DFT results

At the HSE06 level, a 2D sheet of ordered Sn<sub>0.75</sub>Ge<sub>0.25</sub>SSe shows a theoretical maximum bandgap in the neighbourhood of the Fermi energy of 1.271 eV and a theoretical energy separation between the highest filled and lowest empty states of 1.271 eV.

According to r2SCAN, Y substituting for In (4-fold site) in InTe [I4/mcm] (1 in 16) has a theoretical maximum bandgap in the neighbourhood of the Fermi energy of 0.238 eV and a theoretical energy separation between the highest filled and lowest empty states of 0.238 eV. In experiments on undoped InTe (I4/mcm), the band gap is 0.22 eV (polycrystal, optical absorption).

According to HSE06+D3(BJ), As substituting for Ti in 1T-TiS2 [P-3m1] (1 in 9) has a theoretical maximum bandgap in the neighbourhood of the Fermi energy of 0.673 eV and a theoretical energy separation between the highest filled and lowest empty states of 0.000 eV. In the lab, undoped TiS2 (C6, P-3m1) shows an optical gap of 0.7 eV (298 K, Ti1+xS2, x near 0).

According to r2SCAN, monoclinic ordered Y<sub>3</sub>Sc<sub>0.5</sub>In<sub>0.5</sub>N<sub>4</sub> [#10] has a theoretical maximum bandgap in the neighbourhood of the Fermi energy of 0.905 eV and a theoretical energy separation between the highest filled and lowest empty states of 0.905 eV.

According to PBEsol+SOC, V substituting for Hf in Ba3Hf2O7 [I4/mmm] (1 in 4) has a theoretical maximum bandgap in the neighbourhood of the Fermi energy of 1.380 eV and a theoretical energy separation between the highest filled and lowest empty states of 0.035 eV.

At the HSE06 level, YSc2GaN4 [R3m] shows a theoretical maximum bandgap in the neighbourhood of the Fermi energy of 1.272 eV and a theoretical energy separation between the highest filled and lowest empty states of 1.272 eV.

According to r2SCAN, Nb at the Ta position in monoclinic calcium pyrotantalate [#12] (1 in 6) has a theoretical maximum bandgap in the neighbourhood of the Fermi energy of 4.802 eV and a theoretical energy separation between the highest filled and lowest empty states of 4.802 eV.

According to LAK, monoclinic SrB<sub>2</sub>S<sub>4</sub> [#10] has a theoretical maximum bandgap in the neighbourhood of the Fermi energy of 2.815 eV and a theoretical energy separation between the highest filled and lowest empty states of 2.815 eV.